Experimentally, InN (P63mc) at ambient pressure has a volume of 15.39 Å³/atom (diffraction). Within PET-OMAD-S (machine-learned potential), B1 indium(III) nitride (at 10 GPa) is found to have a volume of 12.0 Å³/atom. AgCu2Pt (P2/m, monoclinic) (-1% biaxial strain in the (001) plane) was studied in SevenNet-0 (machine-learned potential), where its energy relative to the unstrained cell equals 2.600 meV/atom and its mean in-plane stress, positive in tension equals -2.965 GPa. Measurements on Si3N4 (Fd-3m) find a band gap of 5.05 eV. Within HSE03, willemite-II silicon nitride is found to have a theoretical smallest direct gap of 5.449 eV. Within r2SCAN, rock-salt calcium telluride (+1% uniaxial strain along [001]) is found to have a theoretical smallest direct gap of 3.043 eV. Within PBEsol, BaCa2Sn2Sr (Pmn21, orthorhombic) (+1.8% shear strain between [001] and [100]) is found to have a mean distance to the nearest neighbour of 3.286 Å, a shortest distance from Sn to its first shell of neighbours of 3.172 Å and a longest distance from Sn to its first shell of neighbours of 3.800 Å. Co12TaTiW2 (Amm2, orthorhombic) was studied in PBEsol, where its density of states within about 0.4 eV of the Fermi level equals 0.971 states/eV per atom. Within PBE, Al2Fe7Ga2 (P-6m2, hexagonal) is found to have an energy of formation of -0.08 eV/atom. Experiment gives CuI (F-43m) a band gap of 3.0 eV. Within HSE06, CuI (P4/nmm) is found to have a theoretical band gap of 2.82 eV. Within non-SCC DFTB (tight binding), 19H-silicon carbide (P3m1, trigonal) (+3% biaxial strain in the (0001) plane, other dimensions held) is found to have an energy relative to the unstrained cell of 25.86 meV/atom and a mean in-plane stress, positive in tension of 11.12 GPa. Within PBE, CoRu3Si4 (Pm, monoclinic) is found to have a volume of 13.2 Å³/atom. Within HSE06@PBE, ordered Sn0.5Si0.5O2 (Ima2, orthorhombic) is found to have a theoretical smallest direct gap of 4.317 eV. Bi5SbSe6 (P3m1) was studied in LDA, where its energy of formation equals -0.25 eV/atom.